Relaxed structures from a DFT study of interstitial Ni in CdS (F-43m)

They can include metastable forms and reference structures, such as a clean host or a free molecule. Learned potentials proposed many of the starting structures, and made any amorphous part.

A periodic cell (Cd27NiS27, charge +2, atomic moments summing to 1.8 μB), relaxed in r2SCAN with forces of up to 0.21 eV/Å left:
55
Lattice="-8.8163 0 8.8163 0 8.8163 8.8163 -8.8163 8.8163 0" pbc="T T T"
Cd -2.93 2.958 0.06
Cd -5.876 5.907 0.059
Cd -2.925 0.056 2.967
Cd -5.875 2.964 2.965
Cd -0.163 3.011 3.003
Cd -8.781 5.907 2.966
Cd -2.951 5.9 2.984
Cd -5.863 8.715 2.979
S -4.406 4.423 4.434
S -7.346 7.368 4.458
S -10.281 10.295 4.468
Cd -5.875 0.058 5.912
Cd -8.779 2.958 5.91
Cd -2.948 2.978 5.892
Cd -11.741 5.91 5.918
Cd -5.858 5.901 5.889
Cd -8.819 8.832 5.922
Cd -0.029 5.957 5.952
Cd -5.878 11.812 6.149
S -7.355 4.465 7.364
S -10.279 7.368 7.381
S -4.408 7.372 7.375
S -13.19 10.295 7.374
S -7.361 10.275 7.408
S -10.274 13.231 7.38
Cd -5.835 3.015 8.676
Cd -8.823 0.031 8.831
Cd -8.819 5.924 8.839
Cd -2.883 5.96 8.806
Cd -11.741 8.832 8.838
Cd -5.853 8.86 8.866
Cd -8.794 11.789 8.863
S -10.293 4.464 10.302
S -13.201 7.366 10.313
S -7.362 7.394 10.295
S -10.252 10.275 10.295
S -4.397 10.307 10.327
S -7.337 13.242 10.32
S -10.265 16.19 10.335
S -16.093 10.416 10.377
S -13.304 13.153 10.461
Cd -5.853 6.142 11.801
Cd -8.795 8.859 11.803
Ni -14.66 11.751 11.809
Cd -11.505 11.814 11.779
S -13.275 10.435 13.198
S -16.011 13.152 13.166
S -10.282 7.372 13.251
S -7.333 10.307 13.258
S -10.226 13.284 13.301
S -13.171 16.232 13.302
Cd -11.721 8.845 14.754
S -10.27 10.328 16.202
S -13.174 13.282 16.248
S -16.138 16.19 16.206

A periodic cell (Cd27NiS27, charge +4), relaxed in r2SCAN with forces of up to 0.11 eV/Å left:
55
Lattice="-8.8163 0 8.8163 0 8.8163 8.8163 -8.8163 8.8163 0" pbc="T T T"
Cd -5.886 5.886 0.313
Cd -2.624 0.249 2.631
Cd -0.08 2.841 2.772
Cd -5.858 2.909 2.982
Cd -8.767 5.856 2.971
Cd -2.946 5.872 2.973
Cd -5.843 8.819 2.98
S -4.397 4.382 4.395
S -7.31 7.328 4.391
S -10.222 10.296 4.424
Cd -5.92 0.103 5.886
Cd -8.78 2.929 5.857
Cd -2.984 2.922 5.857
Cd -11.533 5.853 5.873
Cd -5.853 5.868 5.862
Cd -0.285 5.892 5.887
Cd -8.754 8.777 5.859
Cd -5.849 11.594 5.897
S -7.323 4.383 7.311
S -4.386 7.337 7.315
S -10.265 7.369 7.338
S -13.208 10.226 7.326
S -7.356 10.269 7.348
S -10.324 13.144 7.358
Cd -5.851 2.935 8.742
Cd -8.781 5.868 8.733
Cd -8.808 0.035 8.822
Cd -11.696 2.954 8.838
Cd -2.956 5.87 8.762
Cd -11.729 8.827 8.813
Cd -5.847 8.803 8.754
Cd -8.819 11.735 8.812
S -7.393 7.395 10.195
S -4.408 10.285 10.248
S -13.195 13.182 10.231
S -10.212 16.089 10.228
S -10.251 4.457 10.28
S -13.163 7.383 10.326
S -16.097 10.263 10.264
S -10.29 10.283 10.265
S -7.367 13.132 10.333
Cd -5.921 5.876 11.426
Cd -8.836 8.832 11.709
Cd -11.734 11.759 11.714
S -10.313 7.396 13.184
S -7.363 10.239 13.197
S -13.181 10.308 13.208
S -10.257 13.174 13.19
S -15.981 13.477 13.425
S -13.562 15.747 13.498
Cd -11.755 8.838 14.699
Ni -14.723 14.539 14.881
S -16.068 15.934 16.088
S -10.254 10.28 16.164
S -13.273 13.315 16.178

A periodic cell (Cd27NiS27, charge +4, atomic moments summing to 1.7 μB), relaxed in r2SCAN:
55
Lattice="-8.8163 0 8.8163 0 8.8163 8.8163 -8.8163 8.8163 0" pbc="T T T"
Cd -0.026 0.068 0.047
Cd -5.87 5.843 0.24
Cd -2.714 0.195 2.73
Cd -0.016 2.877 2.869
Cd -5.854 2.936 2.97
Cd -8.775 5.865 2.963
Cd -2.934 5.85 2.956
Cd -5.852 8.782 2.951
S -4.382 4.376 4.412
S -7.312 7.314 4.407
S -10.229 10.282 4.44
Cd -5.868 0.187 5.894
Cd -8.76 2.951 5.866
Cd -11.525 5.842 5.888
Cd -0.225 5.84 5.895
Cd -5.843 5.864 5.872
Cd -8.777 8.758 5.872
Cd -2.929 8.781 5.878
Cd -5.869 11.485 5.891
Cd -11.761 11.747 5.884
S -7.304 4.382 7.338
S -4.378 7.314 7.343
S -10.244 7.335 7.378
S -7.367 10.206 7.391
S -13.169 10.262 7.381
S -10.297 13.146 7.397
Cd -11.664 2.882 8.849
Cd -8.759 5.856 8.787
Cd -11.717 8.804 8.834
Cd -5.853 8.758 8.799
Cd -8.812 11.71 8.841
Cd -14.654 11.761 8.794
Cd -11.758 14.674 8.805
S -4.417 10.289 10.247
S -10.255 4.408 10.277
S -13.173 7.335 10.309
S -7.351 7.336 10.273
S -10.269 10.242 10.298
S -16.103 10.267 10.285
S -7.366 13.15 10.323
S -13.169 13.169 10.278
S -10.235 16.116 10.26
Cd -5.867 5.839 11.554
Cd -8.808 8.805 11.746
Cd -11.717 11.724 11.749
S -10.286 7.337 13.197
S -13.172 10.229 13.199
S -7.352 10.266 13.195
S -10.243 13.172 13.196
S -16.011 13.317 13.397
S -13.382 15.952 13.409
Ni -14.708 14.685 14.721
S -13.377 13.326 16.023
S -10.258 10.271 16.125
S -16.038 15.993 16.059

A periodic cell (Cd27NiS27), relaxed in r2SCAN with forces of up to 0.15 eV/Å left:
55
Lattice="-8.8163 0 8.8163 0 8.8163 8.8163 -8.8163 8.8163 0" pbc="T T T"
Cd -3.002 2.982 0.019
Cd -2.941 0.088 2.936
Cd -5.895 3.006 2.937
Cd -0.053 2.967 2.973
S -4.408 4.444 4.407
S -7.352 7.351 4.388
S -10.294 10.319 4.453
Cd -11.743 5.947 5.817
Cd -5.836 11.3 5.798
Cd -5.878 0.124 5.883
Cd -8.83 3.006 5.878
Cd -2.945 3.011 5.902
Cd -5.879 5.915 5.878
Cd -8.86 8.771 5.862
Cd -8.743 14.708 5.965
S -7.345 4.442 7.357
S -10.301 7.342 7.364
S -4.386 7.343 7.358
S -7.381 10.143 7.39
S -13.213 10.347 7.379
S -10.269 13.246 7.379
Cd -8.859 0.141 8.849
Cd -5.869 3.008 8.842
Cd -8.821 5.902 8.836
Cd -11.761 8.842 8.822
Cd -8.779 11.754 8.786
Cd -11.726 14.725 8.844
Cd -5.869 8.754 8.866
S -13.243 7.305 10.211
S -10.305 4.422 10.29
S -7.344 7.322 10.332
S -10.253 10.279 10.277
S -4.448 10.319 10.283
S -16.161 10.36 10.328
S -13.188 13.251 10.313
S -7.357 13.25 10.258
S -10.288 16.234 10.293
Cd -11.761 5.932 11.749
Cd -14.714 8.755 11.662
Cd -11.714 11.759 11.74
Cd -8.819 14.727 11.712
Cd -8.805 8.826 11.781
Cd -14.621 14.741 11.793
S -13.116 10.112 13.112
S -10.225 7.3 13.245
S -7.367 10.349 13.218
S -16.11 13.262 13.206
S -10.282 13.262 13.194
S -13.216 16.276 13.236
Cd -11.674 8.759 14.712
Ni -14.945 13.715 14.932
S -13.209 13.273 16.067
S -10.333 10.365 16.156
S -16.194 16.339 16.185
Cd -14.775 14.712 17.525

A periodic cell (Cd27NiS27, charge +1, atomic moments summing to 0.9 μB), relaxed in r2SCAN:
55
Lattice="-8.8163 0 8.8163 0 8.8163 8.8163 -8.8163 8.8163 0" pbc="T T T"
Cd -5.918 5.89 0.202
Cd -2.848 0.077 2.855
Cd -2.937 5.864 2.938
Cd -5.88 8.812 2.938
Cd -5.853 2.921 2.956
Cd -8.827 5.891 2.971
S -4.401 4.403 4.406
S -7.343 7.35 4.409
S -10.232 10.323 4.395
Cd -5.83 0.046 5.815
Cd -11.731 5.955 5.82
Cd -2.954 2.918 5.857
Cd -8.795 2.97 5.857
Cd -5.864 5.893 5.868
Cd -0.197 5.878 5.905
Cd -8.838 8.798 5.87
Cd -2.929 8.815 5.885
Cd -5.902 11.528 5.898
S -7.337 4.419 7.331
S -4.403 7.353 7.346
S -13.228 10.279 7.343
S -10.298 7.351 7.355
S -7.397 10.227 7.4
S -10.339 13.182 7.379
Cd -8.812 0.042 8.82
Cd -11.716 2.966 8.8
Cd -5.864 2.97 8.785
Cd -8.789 5.908 8.786
Cd -2.966 5.894 8.826
Cd -11.752 8.846 8.81
Cd -5.862 8.805 8.838
Cd -8.835 11.763 8.836
S -4.386 10.323 10.241
S -10.233 16.153 10.239
S -10.257 4.426 10.269
S -13.194 7.36 10.302
S -7.354 7.355 10.292
S -16.132 10.293 10.271
S -10.31 10.293 10.302
S -13.237 13.229 10.287
S -7.378 13.182 10.344
Cd -8.789 2.97 11.73
Cd -5.827 5.955 11.724
Cd -8.82 8.845 11.739
Cd -11.763 11.792 11.752
S -13.149 16.249 13.146
S -10.299 7.362 13.194
S -13.198 10.259 13.206
S -7.352 10.283 13.218
S -10.295 13.226 13.232
S -16.078 13.297 13.291
Ni -15.083 14.213 15.13
S -10.261 10.291 16.141
S -13.273 13.287 16.091
S -16.077 16.076 16.069

A periodic cell (Cd27NiS27, charge +3, atomic moments summing to 2.5 μB), relaxed in r2SCAN with forces of up to 0.17 eV/Å left:
55
Lattice="-8.8163 0 8.8163 0 8.8163 8.8163 -8.8163 8.8163 0" pbc="T T T"
Cd -5.851 5.883 0.047
Cd -2.937 2.975 0.059
Cd -2.962 0.07 2.993
Cd -5.851 2.993 2.97
Cd -0.222 2.972 2.976
Cd -8.794 5.871 2.98
Cd -2.936 5.904 2.972
Cd -5.892 8.59 2.961
S -4.385 4.447 4.439
S -7.381 7.334 4.486
S -10.298 10.285 4.487
Cd -5.846 0.075 5.888
Cd -8.776 2.966 5.894
Cd -2.945 2.994 5.889
Cd -11.733 5.914 5.921
Cd -5.867 5.878 5.891
Cd -8.83 8.83 5.935
Cd -2.86 8.812 5.98
Cd -0.097 6.083 6.057
Cd -5.872 11.765 6.148
S -7.368 4.465 7.367
S -10.29 7.368 7.376
S -4.43 7.396 7.369
S -13.17 10.301 7.361
S -7.372 10.268 7.418
S -10.251 13.234 7.388
Cd -5.871 2.971 8.633
Cd -2.743 6.12 8.689
Cd -8.815 0.032 8.844
Cd -8.825 5.939 8.827
Cd -11.727 8.845 8.829
Cd -5.86 8.882 8.895
Cd -8.765 11.793 8.89
S -10.289 4.473 10.29
S -13.173 7.35 10.283
S -7.364 7.39 10.292
S -10.24 10.277 10.289
S -4.39 10.323 10.328
S -7.323 13.259 10.325
S -10.246 16.224 10.371
S -16.023 10.428 10.465
S -13.38 13.06 10.495
Cd -5.871 6.125 11.79
Cd -8.755 8.892 11.794
Ni -14.689 11.782 11.833
Cd -11.52 11.768 11.787
S -13.373 10.419 13.112
S -16.016 13.084 13.131
S -10.27 7.4 13.232
S -7.31 10.331 13.257
S -10.258 13.26 13.294
S -13.186 16.202 13.292
S -10.258 10.335 16.214
S -13.18 13.264 16.215
S -16.101 16.227 16.228

A periodic cell (Cd27NiS27, charge +2, atomic moments summing to 1.7 μB), relaxed in r2SCAN with forces of up to 0.16 eV/Å left:
55
Lattice="-8.8163 0 8.8163 0 8.8163 8.8163 -8.8163 8.8163 0" pbc="T T T"
Cd -8.798 5.919 2.95
Cd -11.701 8.808 2.938
Cd -5.835 2.964 2.953
S -4.374 4.423 4.407
S -7.317 7.357 4.41
S -10.267 10.293 4.396
Cd -2.942 2.932 5.838
Cd -5.873 5.865 5.842
Cd -8.87 8.764 5.804
Cd -8.794 2.95 5.903
Cd -14.64 8.805 5.91
S -7.307 4.405 7.336
S -10.319 7.288 7.28
S -4.356 7.303 7.291
S -13.185 10.293 7.344
S -10.312 13.251 7.291
S -7.431 10.196 7.45
Cd -8.859 5.809 8.728
Cd -11.789 8.757 8.742
Cd -5.884 2.908 8.79
Cd -11.696 2.956 8.804
Cd -14.65 5.909 8.804
Cd -5.566 8.847 8.78
Cd -8.819 12.053 8.832
Cd -11.721 14.718 8.816
Ni -8.274 9.311 9.318
S -7.421 7.443 10.171
S -10.145 10.18 10.183
S -13.218 13.213 10.236
S -10.255 4.413 10.284
S -13.193 7.35 10.284
S -16.151 10.27 10.262
S -4.335 10.326 10.324
S -7.277 13.273 10.328
S -10.26 16.155 10.277
Cd -8.809 2.911 11.71
Cd -11.753 5.865 11.723
Cd -14.705 8.807 11.708
Cd -11.834 11.83 11.811
Cd -14.642 14.641 11.771
Cd -8.793 8.825 12.041
S -10.296 7.29 13.247
S -13.212 10.242 13.204
S -16.173 13.207 13.195
S -10.248 13.18 13.184
S -13.233 16.157 13.178
S -7.263 10.318 13.276
Cd -14.624 11.809 14.601
Cd -11.791 14.631 14.625
Cd -11.709 8.829 14.692
Cd -17.585 14.703 14.704
S -10.262 10.279 16.155
S -13.235 13.176 16.162
S -16.13 16.153 16.158
Cd -17.614 17.626 17.613

A periodic cell (Cd27NiS27, charge +2, atomic moments summing to 1.8 μB), relaxed in r2SCAN:
55
Lattice="-8.8163 0 8.8163 0 8.8163 8.8163 -8.8163 8.8163 0" pbc="T T T"
S -7.359 7.328 4.351
S -10.245 10.212 4.359
S -4.513 4.24 4.503
Cd -5.857 6.026 5.831
Cd -11.534 11.739 5.833
Ni -5.85 2.829 5.878
Cd -8.789 8.785 5.864
Cd -5.878 11.732 5.863
S -7.228 4.257 7.204
S -10.272 7.298 7.315
S -4.375 7.323 7.341
S -7.337 10.243 7.322
S -13.272 10.338 7.255
S -10.249 13.216 7.355
Cd -8.832 5.865 8.817
Cd -11.718 8.766 8.817
Cd -5.881 8.786 8.772
Cd -8.792 11.712 8.779
Cd -11.734 14.684 8.801
Cd -8.822 17.6 8.805
Cd -14.683 11.74 8.979
S -4.376 10.214 10.232
S -7.37 13.218 10.236
S -10.273 4.346 10.263
S -13.231 7.31 10.265
S -7.328 7.3 10.262
S -16.167 10.226 10.275
S -10.278 10.262 10.267
S -13.186 13.219 10.284
S -10.278 16.134 10.259
Cd -5.851 11.742 11.521
Cd -11.689 5.906 11.678
Cd -14.678 8.81 11.748
Cd -8.833 8.77 11.701
Cd -17.598 11.726 11.744
Cd -11.767 11.721 11.745
Cd -14.693 14.649 11.746
Cd -8.823 14.684 11.715
Cd -11.743 17.596 11.724
S -10.273 7.314 13.221
S -13.222 10.26 13.208
S -16.154 13.186 13.206
S -10.305 13.22 13.167
S -13.192 16.107 13.183
S -7.253 10.358 13.275
Cd -11.769 8.807 14.664
Cd -9.002 11.731 14.655
Cd -11.761 14.647 14.682
Cd -17.607 14.657 14.67
Cd -14.689 17.432 14.66
S -13.219 13.184 16.144
S -10.292 10.224 16.153
S -16.172 16.121 16.163
Cd -11.757 11.725 17.586
Cd -14.682 14.656 17.594

A periodic cell (Cd27NiS27, charge +1, atomic moments summing to 0.9 μB), relaxed in r2SCAN with forces of up to 0.17 eV/Å left:
55
Lattice="-8.8163 0 8.8163 0 8.8163 8.8163 -8.8163 8.8163 0" pbc="T T T"
Cd -5.898 2.95 2.951
Cd -2.945 5.876 2.951
Cd -5.899 8.803 2.958
S -4.439 4.417 4.405
S -10.342 10.35 4.359
S -7.463 7.27 4.527
Ni -9.342 6.179 5.4
Cd -8.784 2.905 5.941
Cd -2.985 2.966 5.881
Cd -5.867 5.832 5.942
Cd -0.029 5.875 5.877
Cd -2.946 8.797 5.893
Cd -8.837 9.05 5.856
S -10.199 7.301 7.253
S -13.211 10.235 7.342
S -10.318 13.22 7.346
S -7.292 4.323 7.423
S -4.438 7.351 7.358
S -7.336 10.336 7.374
Cd -11.773 2.962 8.811
Cd -8.776 5.851 8.822
Cd -2.989 5.864 8.799
Cd -11.777 8.814 8.842
Cd -5.887 8.839 8.822
Cd -8.863 11.772 8.814
Cd -5.921 14.714 8.812
Cd -14.647 11.671 8.891
S -10.363 16.202 10.234
S -10.309 4.433 10.259
S -13.249 7.328 10.298
S -7.361 7.359 10.269
S -16.194 10.233 10.326
S -10.29 10.258 10.293
S -4.438 10.322 10.272
S -13.211 13.2 10.326
S -7.363 13.21 10.274
Cd -8.848 14.745 11.557
Cd -8.836 2.986 11.714
Cd -5.923 5.872 11.722
Cd -2.977 8.859 11.733
Cd -8.822 8.795 11.772
Cd -11.784 11.704 11.763
S -10.305 7.338 13.229
S -7.377 10.294 13.215
S -16.19 13.229 13.211
S -13.314 16.22 13.162
S -13.254 10.254 13.25
S -10.259 13.235 13.292
Cd -5.94 8.841 14.698
Cd -14.719 11.788 14.67
Cd -11.996 14.785 14.697
S -10.324 10.29 16.165
S -13.267 13.228 16.172
S -16.197 16.16 16.16
Cd -8.845 8.836 17.605

A periodic cell (Cd27NiS27), relaxed in r2SCAN with forces of up to 0.19 eV/Å left:
55
Lattice="-8.8163 0 8.8163 0 8.8163 8.8163 -8.8163 8.8163 0" pbc="T T T"
Cd -2.922 5.836 2.949
Cd -5.85 8.652 2.874
Cd -8.815 11.778 3.003
S -4.422 4.378 4.397
S -7.362 7.3 4.392
S -10.286 10.237 4.393
Cd -2.927 2.916 5.828
Cd -5.887 5.864 5.861
Cd -8.827 8.785 5.872
Cd -3.036 8.883 5.853
Cd -5.939 11.763 5.89
Cd -0.092 5.948 5.951
S -7.392 4.394 7.298
S -10.297 7.312 7.338
S -4.423 7.315 7.345
S -13.203 10.215 7.253
S -7.351 10.23 7.348
S -10.316 13.175 7.363
Cd -5.866 2.923 8.604
Cd -8.847 5.857 8.818
Cd -11.786 8.816 8.804
Cd -5.89 8.773 8.829
Cd -8.8 11.724 8.797
Cd -2.946 11.725 8.829
Cd -5.896 14.64 8.791
Cd -11.762 14.669 8.808
Cd -17.607 8.857 8.87
S -13.192 7.253 10.24
S -10.239 10.207 10.246
S -10.282 4.364 10.296
S -7.356 7.288 10.29
S -4.415 10.24 10.291
S -13.277 13.194 10.338
S -7.354 13.184 10.283
S -10.284 16.131 10.28
S -16.098 10.338 10.396
Ni -14.223 11.378 11.095
Cd -11.655 11.694 11.698
Cd -5.883 11.718 11.746
Cd -8.834 14.652 11.749
Cd -8.814 8.754 11.759
Cd -14.752 14.642 11.801
Cd -11.767 17.585 11.754
S -13.36 10.332 13.133
S -10.352 7.368 13.242
S -7.358 10.239 13.212
S -10.298 13.175 13.217
S -13.231 16.1 13.214
S -16.25 13.272 13.326
Cd -8.842 11.7 14.675
Cd -11.762 14.656 14.695
Cd -14.713 17.568 14.655
S -10.298 10.248 16.175
S -13.228 13.173 16.161
S -16.173 16.172 16.207

A periodic cell (Cd27NiS27), relaxed in r2SCAN with forces of up to 0.20 eV/Å left:
55
Lattice="-8.8163 0 8.8163 0 8.8163 8.8163 -8.8163 8.8163 0" pbc="T T T"
Cd -0.069 0.075 0.073
Cd -5.87 2.933 2.939
Cd -8.78 5.877 2.915
Cd -5.879 8.785 2.911
S -4.405 4.4 4.409
S -7.34 7.337 4.409
S -10.283 10.278 4.407
Cd -11.598 5.847 5.845
Cd -5.848 11.597 5.847
Cd -8.78 2.907 5.884
Cd -2.938 2.935 5.872
Cd -5.872 5.876 5.876
Cd -8.817 8.815 5.868
Cd -2.904 8.787 5.886
S -7.34 4.399 7.346
S -4.405 7.338 7.346
S -13.218 10.261 7.335
S -10.274 13.209 7.336
S -10.269 7.343 7.356
S -7.352 10.263 7.355
Cd -5.879 2.91 8.785
Cd -8.816 5.863 8.819
Cd -2.912 5.881 8.785
Cd -11.755 8.82 8.821
Cd -5.866 8.817 8.819
Cd -8.821 11.758 8.822
S -13.189 13.182 10.217
S -10.284 4.396 10.289
S -13.215 7.328 10.276
S -7.357 7.349 10.273
S -16.157 10.313 10.323
S -10.29 10.284 10.29
S -4.401 10.276 10.289
S -7.332 13.206 10.278
S -10.311 16.146 10.318
Cd -5.85 5.858 11.601
Cd -11.748 5.874 11.754
Cd -8.825 8.828 11.757
Cd -17.601 11.807 11.8
Cd -11.774 11.774 11.775
Cd -11.785 17.609 11.788
S -10.269 7.33 13.222
S -13.186 10.205 13.193
S -7.33 10.261 13.223
S -10.209 13.177 13.192
S -16.088 13.291 13.317
S -13.29 16.095 13.301
Ni -14.187 14.204 14.171
Cd -17.622 14.734 14.737
Cd -14.734 17.612 14.738
S -13.317 13.3 16.084
S -10.317 10.316 16.166
S -16.243 16.232 16.249
Cd -11.806 11.814 17.601
Cd -14.734 14.733 17.628

A periodic cell (Cd27NiS27, charge +2, atomic moments summing to 1.8 μB), relaxed in r2SCAN with forces of up to 0.11 eV/Å left:
55
Lattice="-8.8163 0 8.8163 0 8.8163 8.8163 -8.8163 8.8163 0" pbc="T T T"
Cd -2.938 2.968 0.056
Cd -5.864 5.906 0.061
Cd -2.95 0.043 2.975
Cd -5.86 2.98 2.978
Cd -0.194 2.995 2.989
Cd -8.78 5.9 2.979
Cd -2.944 5.912 2.979
Cd -5.871 8.701 2.972
S -4.393 4.44 4.443
S -7.351 7.369 4.467
S -10.298 10.282 4.471
Cd -5.867 0.047 5.894
Cd -8.783 2.967 5.9
Cd -2.949 2.974 5.892
Cd -11.73 5.926 5.929
Cd -5.859 5.906 5.894
Cd -8.817 8.844 5.928
Cd -0.051 5.991 5.985
Cd -5.884 11.812 6.127
S -7.361 4.472 7.355
S -10.275 7.38 7.385
S -4.407 7.382 7.378
S -13.188 10.287 7.361
S -7.354 10.275 7.417
S -10.261 13.219 7.383
Cd -5.852 2.998 8.653
Cd -8.819 0.039 8.836
Cd -8.816 5.932 8.838
Cd -2.816 6.021 8.751
Cd -11.731 8.848 8.841
Cd -5.855 8.859 8.884
Cd -8.777 11.784 8.883
S -10.3 4.474 10.294
S -13.191 7.373 10.306
S -7.355 7.385 10.303
S -10.245 10.28 10.306
S -4.394 10.315 10.331
S -7.327 13.252 10.328
S -10.256 16.198 10.346
S -16.083 10.423 10.395
S -13.34 13.111 10.456
Cd -5.863 6.079 11.795
Cd -8.777 8.861 11.8
Ni -14.668 11.725 11.82
Cd -11.536 11.814 11.777
S -13.271 10.409 13.209
S -16.036 13.122 13.15
S -10.274 7.38 13.252
S -7.324 10.316 13.259
S -10.243 13.283 13.295
S -13.187 16.201 13.289
Cd -11.718 8.857 14.751
S -10.267 10.333 16.205
S -13.18 13.283 16.233
S -16.131 16.197 16.212

A periodic cell (Cd27NiS27), relaxed in r2SCAN with forces of up to 0.15 eV/Å left:
55
Lattice="-8.8163 0 8.8163 0 8.8163 8.8163 -8.8163 8.8163 0" pbc="T T T"
Cd -5.916 5.85 0.14
Cd -2.845 0.092 2.848
Cd -5.856 2.92 2.954
Cd -8.838 5.897 2.963
S -4.398 4.408 4.402
S -7.343 7.351 4.405
S -10.229 10.332 4.391
Cd -5.828 0.008 5.82
Cd -11.772 5.943 5.829
Cd -2.951 2.918 5.857
Cd -8.804 2.96 5.861
Cd -0.131 5.845 5.916
Cd -5.866 5.892 5.867
Cd -8.843 8.802 5.863
Cd -5.913 11.604 5.912
S -7.337 4.42 7.335
S -10.295 7.346 7.345
S -4.402 7.352 7.345
S -13.224 10.277 7.341
S -7.387 10.215 7.386
S -10.347 13.183 7.385
Cd -11.755 3.006 8.759
Cd -5.865 2.96 8.797
Cd -8.805 5.902 8.802
Cd -2.957 5.898 8.836
Cd -17.575 8.815 8.762
Cd -11.755 8.825 8.815
Cd -5.86 8.806 8.841
Cd -8.814 11.762 8.816
S -4.388 10.332 10.236
S -10.234 16.17 10.239
S -10.263 4.416 10.271
S -13.22 7.343 10.296
S -7.346 7.35 10.291
S -16.144 10.294 10.271
S -10.299 10.284 10.296
S -13.231 13.233 10.291
S -7.384 13.185 10.354
Cd -11.739 5.872 11.745
Cd -14.698 8.824 11.748
Cd -5.831 5.945 11.759
Cd -8.819 8.827 11.752
Cd -17.566 11.824 11.76
Cd -11.762 11.778 11.755
S -13.134 16.26 13.13
S -10.287 7.343 13.225
S -13.22 10.273 13.224
S -7.345 10.28 13.222
S -10.297 13.232 13.23
S -16.068 13.311 13.284
Cd -11.742 8.824 14.699
Ni -15.157 14.19 15.19
S -10.266 10.294 16.15
S -13.278 13.303 16.076
S -16.078 16.113 16.077

A periodic cell (Cd64NiS64, charge +2, atomic moments summing to 1.8 μB), relaxed in r2SCAN:
129
Lattice="-11.755 0 11.755 0 11.755 11.755 -11.755 11.755 0" pbc="T T T"
Cd -2.932 2.931 0.008
Cd -5.858 5.876 0.042
Cd -8.812 8.833 0.045
Cd -11.752 11.754 0.007
Cd -5.878 2.946 2.949
Cd -0.027 2.934 2.912
Cd -2.971 5.88 2.93
Cd -8.82 11.738 2.94
Cd -14.688 11.755 2.944
Cd -8.812 5.88 2.954
Cd -11.745 8.812 2.951
Cd -5.883 8.819 2.952
S -4.409 4.412 4.415
S -7.344 7.349 4.414
S -10.28 10.285 4.416
S -13.206 13.241 4.42
Cd -5.862 0.037 5.882
Cd -2.963 2.932 5.875
Cd -8.812 2.952 5.883
Cd -11.742 5.88 5.883
Cd -5.885 5.882 5.882
Cd -0.214 5.903 5.889
Cd -14.651 8.833 5.884
Cd -8.814 8.811 5.882
Cd -2.974 8.834 5.882
Cd -11.756 11.739 5.876
Cd -5.87 11.738 5.89
Cd -8.817 14.528 5.879
S -4.409 7.348 7.349
S -7.347 10.285 7.348
S -7.343 4.411 7.352
S -10.282 7.349 7.351
S -13.216 10.299 7.361
S -16.155 13.227 7.363
S -10.301 13.21 7.372
S -13.251 16.139 7.376
Cd -8.813 0.037 8.833
Cd -11.747 2.946 8.817
Cd -5.879 2.949 8.816
Cd -14.654 5.876 8.837
Cd -8.814 5.882 8.811
Cd -2.967 5.884 8.828
Cd -17.613 8.838 8.838
Cd -11.743 8.82 8.812
Cd -5.882 8.815 8.813
Cd -8.805 11.739 8.826
Cd -14.688 11.762 8.83
Cd -2.933 11.751 8.822
Cd -11.764 14.687 8.833
Cd -0.022 8.849 8.85
Cd -5.834 14.678 8.861
Cd -8.82 17.656 9.045
S -10.281 4.412 10.287
S -7.346 7.348 10.286
S -13.221 7.369 10.29
S -16.152 10.299 10.299
S -10.291 10.299 10.286
S -4.405 10.277 10.289
S -19.088 13.227 10.295
S -13.224 13.226 10.295
S -7.347 13.234 10.282
S -10.306 16.134 10.323
S -16.157 16.157 10.293
S -13.203 19.086 10.275
Cd -8.821 2.932 11.732
Cd -11.765 5.88 11.724
Cd -5.867 5.884 11.728
Cd -8.813 8.835 11.721
Cd -14.689 8.831 11.761
Cd -17.622 11.762 11.763
Cd -11.758 11.762 11.759
Cd -5.872 11.751 11.761
Cd -14.691 14.69 11.76
Cd -8.803 14.684 11.789
Cd -11.758 17.635 11.792
Cd -14.689 20.569 11.76
S -13.216 4.428 13.234
S -16.161 7.368 13.23
S -10.318 7.386 13.188
S -19.09 10.299 13.235
S -13.226 10.3 13.224
S -7.36 10.27 13.245
S -22.031 13.24 13.244
S -16.155 13.226 13.227
S -10.291 13.226 13.227
S -4.407 13.221 13.234
S -19.074 16.138 13.198
S -13.222 16.155 13.228
S -7.344 16.166 13.234
S -16.174 19.087 13.246
S -10.279 19.101 13.234
S -13.218 22.034 13.232
Cd -8.806 5.904 14.479
Cd -11.766 8.84 14.685
Cd -5.844 8.851 14.672
Cd -14.692 11.762 14.692
Cd -8.811 11.791 14.69
Cd -17.619 14.687 14.687
Cd -11.746 14.703 14.705
Cd -14.659 17.636 14.692
S -13.261 7.385 16.132
S -10.309 10.32 16.141
S -19.079 13.21 16.15
S -16.127 16.134 16.144
S -16.165 10.299 16.16
S -13.223 13.226 16.16
S -7.344 13.229 16.171
S -10.282 16.165 16.169
S -21.957 16.292 16.247
S -13.217 19.101 16.172
S -16.171 22.027 16.186
S -19.22 18.98 16.293
Cd -8.81 9.025 17.639
Cd -11.76 11.79 17.639
Cd -14.662 14.684 17.647
Cd -17.405 17.657 17.63
Ni -20.544 17.563 17.658
S -19.159 16.27 19.047
S -21.91 18.979 18.984
S -13.205 10.269 19.09
S -16.168 13.234 19.103
S -10.28 13.229 19.106
S -13.216 16.166 19.106
S -16.118 19.138 19.145
S -19.068 22.075 19.137
S -13.216 13.221 22.043
S -16.157 16.178 22.048
S -22.019 22.027 22.034
S -19.061 19.137 22.088
